Calculated properties

| formula | space group | case | experimental value | theory | remark | result |
|---|---|---|---|---|---|---|
| orthorhombic Sn₂La₅Ge | No. 55 | - | - | vdW-DF2 | doubtful: it includes the strain energy of another functional's geometry | formation energy -0.61 eV per atom |
| triclinic Cu₂MgP₂O₈ | No. 1 | germanium on the phosphorus site (site 2 of 2), 1 in 8 | - | PBEsol | - | lattice constant a 4.826 Å; lattice constant b 5.330 Å; lattice constant c 6.353 Å; mean distance from the doped site to its 4 nearest neighbours 1.764 Å; change in volume per atom 0.529 % |
| cubic InPdPtZr (1 1 0) | No. 216 | 9.3 Å film | - | HSE06 | - | work function 3.99 eV |
| tetragonal Ni₂MgP₂ | No. 139 | iron on the nickel site, 1 in 10 | - | r²SCAN+rVV10 | - | substitution energy 0.55 eV |
| Ca2Pd3Zn | R-3m | neutral Pd-on-Zn antisite, 24-atom cell, from the pure elements | - | r2SCAN | - | formation energy 0.01 eV |
| V11Pt | Immm | - | - | PBEsol | - | density of states within about 0.4 eV of the Fermi level 1.131 states/eV per atom; shear modulus (Hill average) 63.05 GPa; Young's modulus (Hill average) 172.1 GPa; Poisson's ratio (Hill average) 0.365; longitudinal speed of sound in a polycrystal 6.075 km/s; transverse speed of sound in a polycrystal 2.802 km/s |
| InGa5As3Sb3 | Pm | - | - | HSE06 | - | calculated gap between filled and empty levels 0.044 eV |
| WMoS4 | Cmm2 | sheet, 4 layers | bulk Mo0.5W0.5S2 (alloy, 2H, P63/mmc): smallest direct gap = 1.94 eV (80 K, reflectance spectroscopy) | HSE06+D3(BJ) | - | calculated smallest direct gap 2.160 eV |
| tetragonal Os₂GdSi₂ | No. 139 | - | - | PBEsol+SOC | - | density of states within about 0.2 eV of the Fermi level 0.634 states/eV per atom; largest spin moment on one atom 6.756 μB; largest orbital moment on one atom, in size 0.028 μB |
| tetragonal Sn₇Ir₅ | No. 107 | aluminum on the tin site (site 2 of 3), 1 in 21 | - | HSE06 | doubtful: it includes the strain energy of another functional's geometry | substitution energy -0.54 eV |
| hexagonal Fe₆YSi₆ | No. 191 | - | - | PBEsol | without LO-TO splitting | highest zone-center phonon frequency 520 cm⁻¹ |
| L21 AlCu₂Sc | - | - | - | AM05 | - | volume 14.3 Å³ per atom |
| YLuBiSbO8 | C2 | - | - | PBEsol | - | hole mass (harmonic mean over directions) 3.176 m_e; shear modulus (Hill average) 66.45 GPa; Young's modulus (Hill average) 173.4 GPa; highest zone-centre vibration of the computed cell 673.7 cm⁻¹; energy of mixing from YLuBi2O8 and YLuSb2O8 in the C2 structure 6.421 meV/atom; Poisson's ratio (Hill average) 0.304 |
| tetragonal Al₃GaZn₄Y₂ | No. 115 | tin on the gallium site, 1 in 4 | - | r²SCAN-L | - | density of states within about 0.4 eV of the Fermi level 0.234 states/eV per atom |
| tetragonal Al₂CuNi₃ | No. 123 | neutral nickel vacancy (next to 4 Al, 4 Cu and 6 Ni), 24-atom cell, from the pure elements | - | HSE06 | doubtful: it includes the strain energy of another functional's geometry | formation energy 1.05 eV |
| rhombohedral silver aluminum disulfide (AgAlS₂) | No. 166 | (11-20) surface plane, 12.3 Å film | - | HSE06 | doubtful: it includes the strain energy of another functional's geometry | surface energy 0.46 J/m² |
| beta-Y2Si2O7 | C2/m | Rh substituting for Si, 1 in 6 | - | LDA | doubtful | calculated widest gap near the Fermi level 0.942 eV |
| cubic CuCo₄Nb | No. 216 | zinc on the cobalt site, 1 in 16 | - | vdW-DF | doubtful: it includes the strain energy of another functional's geometry | substitution energy -0.10 eV |
| tetragonal Al₂CuPtRu₂ | No. 123 | - | - | PET-MAD-S 1.6 (machine-learned potential) | - | shear modulus (Hill average) 77.85 GPa; Young's modulus (Hill average) 206.4 GPa; elastic constant C11 243.7 GPa; elastic constant C12 189.8 GPa; elastic constant C13 156.7 GPa; elastic constant C33 283.9 GPa |
| trigonal Sn₂Ir₂Mg | No. 164 | - | - | r²SCAN+SOC | - | calculated band gap 0.00 eV |
| cubic Pd₃CdO₄ | No. 223 | neutral palladium vacancy, 32-atom cell | - | PBEsol+DMFT | - | largest lasting moment of a d shell in the paramagnet 0.107 μB; largest instantaneous moment of a d shell 0.972 μB |
| trigonal In₄N₃P | No. 156 | neutral nitrogen vacancy (site 2 of 3), 32-atom cell | - | r2SCAN | - | mean outward shift of the defect site's first shell of neighbours -0.036 Å; largest shift of a host atom 0.145 Å |
| La2Pd3AuAs4 | P-4m2 | neutral La vacancy, 30-atom cell | - | HSE06 | - | density of states within about 0.4 eV of the Fermi level 0.302 states/eV per atom |
| Al7P4Sb3 | R3 | S substituting for Sb, 1 in 12 | - | optPBE-vdW | - | calculated widest gap near the Fermi level 1.304 eV; calculated gap between filled and empty levels 0.000 eV |
| LaAt3 | Cmcm | sheet, 2 layers | - | r²SCAN+D4 | - | electron affinity 3.65 eV |
| orthorhombic PbClBr (1 1 0) | No. 62 | 7.8 Å film | - | BLYP | - | ionization potential 6.54 eV |
| tetragonal Al₁₂NbTaTi₂ | No. 123 | - | - | PBEsol | - | density of states within about 0.4 eV of the Fermi level 0.309 states/eV per atom; shear modulus (Hill average) 103.1 GPa; Young's modulus (Hill average) 241.9 GPa; elastic constant C11 229.6 GPa; elastic constant C12 97.96 GPa; elastic constant C13 49.45 GPa |
| Hf5Si3 | P63/mcm | In substituting for Si, 1 in 12 | - | PBEsol | - | substitution energy 1.99 eV |
| orthorhombic Ni₃Rh₃Nb₂ | No. 47 | - | - | PBEsol | - | density of states within about 0.4 eV of the Fermi level 0.624 states/eV per atom |
| orthorhombic NiCuIr₂ | No. 25 | - | - | TM | doubtful: it includes the strain energy of another functional's geometry | energy of mixing from IrNi and IrCu in the Pmmn structure 9.995 meV/atom |
| hexagonal GaZnMg (11-20) | No. 187 | 10.8 Å film | - | PBEsol | - | density of states within about 0.2 eV of the Fermi level 0.387 states/eV per atom |
| orthorhombic NbTa₂C₃ (0 0 1) | No. 63 | 6.7 Å film | - | r2SCAN | - | surface energy 1.63 J/m² |